Calculated properties

Formula; Symmetry; Case; experimental value; Functional; Result
2H-InAs; -; uniaxial strain ∥ [0001]: +3%, transverse dimensions constant; InAs (wurtzite, P63mc): band gap = 0.48 eV (nanostructure, 10 K, polarized photocurrent spectroscopy); HSE06 hybrid DFT; calculated lowest direct bandgap 0.233 eV
Hg2Zn6S7Se; P3m1; -; -; HSE06 hybrid DFT; "calculated lowest direct bandgap 1.823 eV; reciprocal of the direction-averaged inverse hole effective mass 0.573 m0"
tantalum vanadium oxide TaVO5; #26; -; -; HSE06 hybrid DFT; calculated lowest direct bandgap 3.150 eV
Tl2SeCl4Br2; I4/mmm; +3% biaxial strain in the (001) plane; -; DFT-LDA; calculated lowest direct bandgap 2.404 eV